DFT results

## tetragonal Cu2PtAl intermetallic [I-4m2, no. 119]
DFT-r2SCAN results
CIELAB lightness: 82
a* (CIELAB colour): 2
CIE 1976 b* coordinate: 12
C*: 12

## orthorhombic Zn9In3Ga2 intermetallic [Immm, no. 71]
DFT-r2SCAN results
cell volume per atom: 18 Å^3/atom

## Hf3CoGe3 [C2/m]
DFT-r2SCAN results
n(Ge 4p) per atom summed over filled states: 3.0
centroid of the occupied Ge 4p PDOS (EF = 0): -3.80 eV

## CsHgTe2 [Cccm]
r²SCAN+rVV10 results
calculated band-gap energy (incl. SOC): 0.00 eV

## monoclinic sodium silver osmium chloride Na2AgOsCl8 [P2/m, no. 10]
DFT-HSE06 results
calculated band-gap energy: 0.4 eV

## monoclinic strontium palladium phosphide SrPdP6 [C2/m, no. 12]
DFT-HSE06 results
calculated minimum direct band gap: 0.79 eV
calculated band-gap energy (incl. SOC): 0.53 eV

## Au2NbVS4 [P-6m2]
DFT-r2SCAN results
elastic tensor component C11: 138 GPa
elastic tensor component C12: 29.3 GPa
elastic tensor component C13: 68.5 GPa
elastic tensor component C33: 407 GPa
elastic tensor component C44: 27.2 GPa

## ScInS2 [P63/mmc]
DFT-r2SCAN results
basal-plane hole effective mass: 0.69 mₑ
hole effective mass along c: 0.15 mₑ

## monoclinic lithium iron tungsten oxide Li4FeW3O12 [P2, no. 3]
r²SCAN+U results
nearest-neighbour W–O distance: 1.81 Å
nearest-neighbour Li–O distance: 1.87 Å
nearest-neighbour Fe–O distance: 2.05 Å

## monoclinic rubidium yttrium neptunium telluride Rb3Y2NpTe6 [C2/m, no. 12]
r²SCAN+rVV10 results
cell volume per atom: 37 Å^3/atom

## rhombohedral iron titanium sulfide FeTi3S6 [R-3, no. 148]
DFT-r2SCAN results
volume dependence of the magnetic moment, ∂ln m/∂ln V: 1.40
incompressibility K: 66.9 GPa

## Na2BiInI6 [R3]
r²SCAN+rVV10 results
principal component of the electric field gradient at the bismuth site: 1.37 ×10²¹ V/m²
asymmetry parameter of the electric field gradient at Bi: 0.00
Bi NQCC (absolute value): 14.0 MHz
highest pure quadrupole resonance frequency of bismuth: 2.33 MHz
principal component of the electric field gradient at the indium site: 0.48 ×10²¹ V/m²
asymmetry parameter of the electric field gradient at In: 0.00

## tetragonal Ti4NbFe5 intermetallic [P4/mmm, no. 123]
DFT-r2SCAN results
shear modulus: 92.8 GPa
Young's modulus: 239 GPa
Poisson's ratio: 0.29
crystallographic density Dx: 7.14 g/cm3
incompressibility K: 186 GPa
elastic anisotropy index Aᵁ: 0.31

## Hf5CuSb3 [P63/mcm]
DFT-r2SCAN results
reflectivity at 450 nm: 45 %
reflectivity at 550 nm: 51 %
reflectivity at 633 nm: 51 %
reflectivity at 650 nm: 51 %

## C7H13N3O5 [P21]
r²SCAN+rVV10 results
average Bader volume of C: 6.4 Å³
average Bader volume of H: 5.0 Å³
average Bader volume of O: 14.0 Å³
average Bader volume of N: 14.6 Å³

## tetragonal yttrium rhodium silver boride Y2Rh5AgB2 [P4/mbm, no. 127]
DFT-r2SCAN results
cell volume per atom: 15 Å^3/atom

## tetragonal strontium silver fluoride SrAg2F8 [I-4, no. 82]
DFT-HSE06 results
calculated minimum direct band gap: 3.82 eV
calculated band-gap energy (incl. SOC): 3.77 eV

## trigonal Na2Ba6Mn2Ta2O17 [P-3m1, no. 164]
r²SCAN+U results
ΘCW: -2.9 K

## Ba3In2(HPO3)6 [R-3]
DFT-r2SCAN results
cell volume per atom: 14 Å^3/atom
observed: volume = 13.95 Å³/atom (293 K, diffraction)

## RbMnUS3 [Cmcm]
r²SCAN+rVV10 results
n(Rb 4p) per atom summed over filled states: 6.0
centroid of the occupied Rb 4p PDOS (EF = 0): -12.03 eV
n(Mn 3d) per atom summed over filled states: 5.4
centroid of the occupied Mn 3d PDOS (EF = 0): -3.41 eV
n(U 6d) per atom summed over filled states: 2.4
n(U 5f) per atom summed over filled states: 3.0

## triclinic C15H13KN2OS2 [P-1, no. 2]
r²SCAN+rVV10 results
E_form: -0.1 eV atom⁻¹

## orthorhombic ordered Rb0.5Li0.5Br [Cmcm, no. 63]
r²SCAN+rVV10 results
principal component of the electric field gradient at the rubidium site: -1.02 ×10²¹ V/m²
asymmetry parameter of the electric field gradient at Rb: 0.60
Rb NQCC (absolute value): 3.29 MHz
highest pure quadrupole resonance frequency of rubidium: 1.74 MHz
principal component of the electric field gradient at the lithium site: -0.035 ×10²¹ V/m²
asymmetry parameter of the electric field gradient at Li: 0.64

## Zr5Ge2Bi2 [Cmce]
DFT-r2SCAN results
electronic density of states at the Fermi level N(EF): 0.61 per eV per atom

## triclinic Co2Mn3Ti(PO4)6 [P1, no. 1]
DFT-HSE06 results
calculated minimum direct band gap: 2.24 eV

## tetragonal HfNbGa6 intermetallic [P4/mmm, no. 123]
DFT-r2SCAN results
principal component of the electric field gradient at the hafnium site: -2.73 ×10²¹ V/m²
asymmetry parameter of the electric field gradient at Hf: 0.00
Hf NQCC (absolute value): 222 MHz
highest pure quadrupole resonance frequency of hafnium: 47.6 MHz
principal component of the electric field gradient at the niobium site: -6.51 ×10²¹ V/m²
asymmetry parameter of the electric field gradient at Nb: 0.00

## orthorhombic IrPtSn2 intermetallic [Pmma, no. 51]
DFT-r2SCAN results
avg. Bader charge (Ir): -0.95 e
avg. Bader charge (Pt): -0.89 e
avg. Bader charge (Sn): 0.92 e

## hexagonal GdOs2 intermetallic [P6_3/mmc, no. 194]
DFT-r2SCAN results
remark: metallic, and in good metals electrons carry most of the heat
K/μ: 4.34
compressional wave velocity: 4.14 km s⁻¹
transverse wave speed cT: 1.74 km s⁻¹
average sound velocity: 1.97 km s⁻¹
Debye temperature (ΘD): 223 K
minimum phonon thermal conductivity: 0.62 W m-1 K-1

## cubic cesium potassium lutetium chloride Cs2KLuCl6 [Fm-3m, no. 225]
r²SCAN+rVV10 shifted to the HSE06 gap results
lowest photon energy with direct absorption coefficient α_dir ≥ 10 μm⁻¹: 6.97 eV
direct-transition absorption coefficient α(589 nm): 0.00 per μm
ideal PCE at 0.5 μm absorber thickness (direct transitions only): 0.0 %

## monoclinic Ca3Ge3Si [C2/m, no. 12]
DFT-r2SCAN results
principal component of the electric field gradient at the silicon site: -2.54 ×10²¹ V/m²
asymmetry parameter of the electric field gradient at Si: 0.26

## orthorhombic Y4Ge2C [Cmce, no. 64]
DFT-r2SCAN results
reflectance dip wavelength: 430 nm
reflectance at the local minimum of the reflection spectrum: 37 %

## NdSBr [P21/c]
r²SCAN+rVV10 results
splitting of the top two valence bands: 0.00 eV

## tetragonal Ba2Zn4InSn3 intermetallic [P-4m2, no. 115]
DFT-r2SCAN results
electronic density of states at the Fermi level N(EF): 0.27 per eV per atom